Computed values

Calculations on TaNb5C6 in P-62m with SevenNet-0 (machine-learned potential) yield a C44 of 104.9 GPa, an ω_max(Γ) of the simulation cell of 635.8 1/cm, a VRH Poisson's ratio of 0.368, a longitudinal sound speed in the polycrystalline material of 6.889 km s⁻¹, a transverse elastic wave velocity in the polycrystal of 3.146 km s⁻¹ and a Debye temperature from elastic wave velocities of 469.4 K. Calculations on SnGeS2Se2 in P3m1 (1 + 1 superlattice) with PBE+D3(BJ) yield a C44 of 10.65 GPa and a VRH Poisson's ratio of 0.266. With SevenNet-0 (machine-learned potential), we obtain for intermetallic MnCo₂Ni in P3m1, trigonal a C44 of 77.31 GPa, an ω_max(Γ) of the simulation cell of 306.9 1/cm, a VRH Poisson's ratio of 0.347, a longitudinal sound speed in the polycrystalline material of 6.238 km s⁻¹, a transverse elastic wave velocity in the polycrystal of 3.017 km s⁻¹ and a Debye temperature from elastic wave velocities of 459.8 K. With rVV10, we obtain for tungsten molybdenum selenide (WMoSe₄) in P-6m2, hexagonal a C44 of 14.10 GPa and a VRH Poisson's ratio of 0.236. With MACE-MPA-0 (machine-learned potential), we obtain for NiAuZn2 in P4/mmm a C44 of 65.70 GPa. With EAM (force field), we obtain for intermetallic CoNiPtCu₃ in P3m1, trigonal ((1+1) SL) a C44 of 45.03 GPa, an ω_max(Γ) of the simulation cell of 295.3 1/cm, a VRH Poisson's ratio of 0.343, a longitudinal sound speed in the polycrystalline material of 4.315 km s⁻¹, a transverse elastic wave velocity in the polycrystal of 2.112 km s⁻¹ and a Debye temperature from elastic wave velocities of 309.2 K. With GFN1-xTB (tight binding), we obtain for tungsten molybdenum sulfide (WMoS₄) in P-6m2, hexagonal (remark: doubtful: it relaxed to a cell whose proportions differ from the given one's by over 8%) a C44 of 9.72 GPa and a VRH Poisson's ratio of 0.278. With Stillinger-Weber (force field), we obtain for CdZn₃Se₂Te₂ in P3m1, trigonal a C44 of 26.45 GPa, a VRH Poisson's ratio of 0.312, a longitudinal sound speed in the polycrystalline material of 4.284 km s⁻¹, a transverse elastic wave velocity in the polycrystal of 2.237 km s⁻¹ and a Debye temperature from elastic wave velocities of 249.4 K. Calculations on magnesium zinc cadmium arsenide (Mg₄ZnCdAs₄) in P-4m2, tetragonal ((1+1) SL) with PET-OMat-S (machine-learned potential) yield a C44 of 32.21 GPa. With Stillinger-Weber (force field), we obtain for Zn2TeSe in P3m1 a C44 of 28.31 GPa, an ω_max(Γ) of the simulation cell of 314.3 1/cm, a VRH Poisson's ratio of 0.316, a longitudinal sound speed in the polycrystalline material of 4.722 km s⁻¹, a transverse elastic wave velocity in the polycrystal of 2.448 km s⁻¹ and a Debye temperature from elastic wave velocities of 276.6 K. With PET-OMat-S (machine-learned potential), we obtain for ZnHgSTe in P3m1 a C44 of 13.59 GPa and an ω_max(Γ) of the simulation cell of 270.8 1/cm. With GFN1-xTB (tight binding), we obtain for Al₂PAs in R3m, rhombohedral a C44 of 29.46 GPa, a VRH Poisson's ratio of 0.290, a H_V (empirical estimate) of 5.071 GPa, a longitudinal sound speed in the polycrystalline material of 6.057 km s⁻¹, a transverse elastic wave velocity in the polycrystal of 3.294 km s⁻¹ and a Debye temperature from elastic wave velocities of 393.8 K. With PET-OMat-S (machine-learned potential), we obtain for rubidium tin cadmium iodide (Rb₂SnCdI₆) in P4/m, tetragonal a C44 of 6.18 GPa and an ω_max(Γ) of the simulation cell of 107.4 1/cm. Calculations on BiRuO3 in R3c with MACE-MPA-0 (machine-learned potential) yield a C44 of 48.16 GPa, a VRH Poisson's ratio of 0.366, a longitudinal sound speed in the polycrystalline material of 4.298 km s⁻¹, a transverse elastic wave velocity in the polycrystal of 1.976 km s⁻¹ and a Debye temperature from elastic wave velocities of 283.5 K. With PET-OMat-S (machine-learned potential), we obtain for molybdenum chromium aluminum carbide (MoCrAlC) in P6₃mc, hexagonal a C44 of 115.9 GPa, an ω_max(Γ) of the simulation cell of 611.4 1/cm, a VRH Poisson's ratio of 0.250, a longitudinal sound speed in the polycrystalline material of 7.074 km s⁻¹, a transverse elastic wave velocity in the polycrystal of 4.083 km s⁻¹ and a Debye temperature from elastic wave velocities of 584.0 K. With EAM (force field), we obtain for intermetallic NiAgCu₂ in P4/mmm, tetragonal a C44 of 47.19 GPa and an ω_max(Γ) of the simulation cell of 235.7 1/cm. With SevenNet-l3i5 (machine-learned potential), we obtain for Zn4S2TeSe in P-4m2 (1 + 1 superlattice) a C44 of 29.30 GPa. Calculations on intermetallic Fe₂Co₄MnNi in P4/mmm, tetragonal ((1+1) SL) with MEAM (force field) yield a C44 of 105.7 GPa, a VRH Poisson's ratio of 0.334, a longitudinal sound speed in the polycrystalline material of 6.006 km s⁻¹, a transverse elastic wave velocity in the polycrystal of 3.001 km s⁻¹ and a Debye temperature from elastic wave velocities of 446.2 K. With PET-OMat-S (machine-learned potential), we obtain for strontium calcium cobalt oxide (SrCaCo₂O₄) in P4/mmm, tetragonal ((1+1) SL) a C44 of 34.46 GPa. Calculations on Rb2NaAuO in P4/mmm with PBEsol yield a C44 of 11.26 GPa, an ω_max(Γ) of the simulation cell of 416.5 1/cm, a VRH Poisson's ratio of 0.255, a longitudinal sound speed in the polycrystalline material of 2.824 km s⁻¹, a transverse elastic wave velocity in the polycrystal of 1.620 km s⁻¹ and a Debye temperature from elastic wave velocities of 176.5 K. With SevenNet-l3i5 (machine-learned potential), we obtain for intermetallic ScNbRuFe in P4mm, tetragonal a C44 of 37.55 GPa and an ω_max(Γ) of the simulation cell of 268.7 1/cm. With PET-OMat-S (machine-learned potential), we obtain for TaTiCo4Al2 in P4/mmm (1 + 1 superlattice) a C44 of 93.47 GPa, a VRH Poisson's ratio of 0.329, a longitudinal sound speed in the polycrystalline material of 5.607 km s⁻¹, a transverse elastic wave velocity in the polycrystal of 2.833 km s⁻¹ and a Debye temperature from elastic wave velocities of 405.6 K. With SevenNet-l3i5 (machine-learned potential), we obtain for NaLiAl2S4 in P3m1 (1 + 1 superlattice) a C44 of 9.84 GPa. Calculations on zirconium chromium nitride (ZrCrN₂) in P4/mmm, tetragonal with PET-OMat-S (machine-learned potential) yield a C44 of 101.2 GPa, an ω_max(Γ) of the simulation cell of 527.8 1/cm, a VRH Poisson's ratio of 0.242, a longitudinal sound speed in the polycrystalline material of 7.526 km s⁻¹, a transverse elastic wave velocity in the polycrystal of 4.392 km s⁻¹ and a Debye temperature from elastic wave velocities of 654.0 K. Calculations on CoPtGeSi in P4mm, tetragonal with PET-OMat-S (machine-learned potential) yield a C44 of 78.54 GPa, an ω_max(Γ) of the simulation cell of 294.9 1/cm and a VRH Poisson's ratio of 0.349. With PBE, we obtain for BInP₂ in P-4m2, tetragonal a C44 of 67.28 GPa, an ω_max(Γ) of the simulation cell of 627.9 1/cm, a VRH Poisson's ratio of 0.252, a H_V (empirical estimate) of 8.328 GPa, a longitudinal sound speed in the polycrystalline material of 6.213 km s⁻¹ and a transverse elastic wave velocity in the polycrystal of 3.578 km s⁻¹. With LDA, we obtain for rutile TiO₂ a C44 of 127.3 GPa, a VRH Poisson's ratio of 0.307, a longitudinal sound speed in the polycrystalline material of 9.548 km s⁻¹, a transverse elastic wave velocity in the polycrystal of 5.039 km s⁻¹ and a Debye temperature from elastic wave velocities of 777.0 K. Measurements on it find a C44 of 123.8 GPa (single crystal, 300 K), a Poisson's ratio of 0.28 (296 K, purity 99.6%, sample density 4.01 g/cm3), a longitudinal speed of sound of 9.26 km/s (rutile, polycrystal, Hill average from single-crystal data), a transverse speed of sound of 5.15 km/s (rutile, polycrystal) and a Debye temperature of 760 K (rutile). With PET-OMAD-S (machine-learned potential), we obtain for TaSiC₂ in I-42d, tetragonal a C44 of 82.39 GPa and an ω_max(Γ) of the simulation cell of 736.6 1/cm. Calculations on magnesium cadmium zinc sulfide (MgCdZn₂S₄) in P3m1, trigonal ((1+1) SL) with MACE-MPA-0 (machine-learned potential) yield a C44 of 19.75 GPa, a VRH Poisson's ratio of 0.330, a longitudinal sound speed in the polycrystalline material of 4.977 km s⁻¹, a transverse elastic wave velocity in the polycrystal of 2.509 km s⁻¹ and a Debye temperature from elastic wave velocities of 297.1 K. Calculations on In₂AlGaSSe₃ in P3m1, trigonal ((1+1) SL) with PET-OMat-S+D3(BJ) (machine-learned potential) yield a C44 of 10.84 GPa and an ω_max(Γ) of the simulation cell of 374.0 1/cm. With MACE-MPA-0+D3(BJ) (machine-learned potential), we obtain for NaLiTa2O6 in R3 a C44 of 78.32 GPa, an ω_max(Γ) of the simulation cell of 931.9 1/cm, a VRH Poisson's ratio of 0.238, a longitudinal sound speed in the polycrystalline material of 5.689 km s⁻¹, a transverse elastic wave velocity in the polycrystal of 3.337 km s⁻¹ and a Debye temperature from elastic wave velocities of 489.3 K. Calculations on Ta₄CN₂ in I-4m2, tetragonal with PET-OMat-S (machine-learned potential) yield a C44 of 156.3 GPa and an ω_max(Γ) of the simulation cell of 677.4 1/cm.